Simulation summary

Task: estimate the r2SCAN result for V4Mo3Ru2 (P-3m1) (at 4 GPa).
Answer: cell volume per atom 13.8 A^3/atom

In the lab, C12H16NiO2S8 (P-1) shows a volume of 12.35 Å³/atom (150 K, diffraction).
Q: What does HSE06+D3(BJ) give for C₁₂H₁₆NiO₂S₈ (P1̄, triclinic)?
A: The cell volume per atom is 12.0 A^3/atom.

Task: estimate the r2SCAN result for TaNbMo8 (P4/m) (-1% biaxial strain in the (100) plane).
Answer: cell volume per atom 15.9 A^3/atom

Q: What does PBEsol give for Ti₅Co₄Nb (P4/mmm, tetragonal)?
A: The cell volume per atom is 13.4 A^3/atom.

Q: What does PBEsol give for NiPd₂CoFe₄ (I4/mmm, tetragonal)?
A: The cell volume per atom is 12.0 A^3/atom.

Task: estimate the r2SCAN+SOC result for Bi₂TaHf₃As₂ (P3m1, trigonal).
Answer: cell volume per atom 21.9 A^3/atom

Q: What does PBEsol give for Mn2FeCoN4 (I-4)?
A: The cell volume per atom is 9.2 A^3/atom.

Q: What does PET-OMat-S+D3(BJ) (machine-learned potential) give for digallium pentatelluride (I4/m, tetragonal) (+1% uniaxial strain along [100])?
A: The cell volume per atom is 30.5 A^3/atom.

Q: What does GFN1-xTB (tight binding) give for SnSi₄ (I4̄m2, tetragonal)?
A: The cell volume per atom is 23.7 A^3/atom.

As measured, unstrained Ca2Ta2O7 (Fd-3m) has a volume of 12.67 Å³/atom (diffraction).
Q: What does PBEsol give for cubic pyrochlore calcium pyrotantalate (-2% biaxial strain in the (001) plane)?
A: The cell volume per atom is 12.5 A^3/atom.

Task: estimate the r2SCAN result for PbCdAgCuSe₂Te₂ (P1, triclinic).
Answer: cell volume per atom 29.9 A^3/atom

Experiment gives Ti5Te4 (I4/m) a volume of 21.65 Å³/atom (diffraction).
Q: What does MACE-MPA-0 (machine-learned potential) give for Ti₅Te₄ (I4/m, tetragonal)?
A: The cell volume per atom is 21.8 A^3/atom.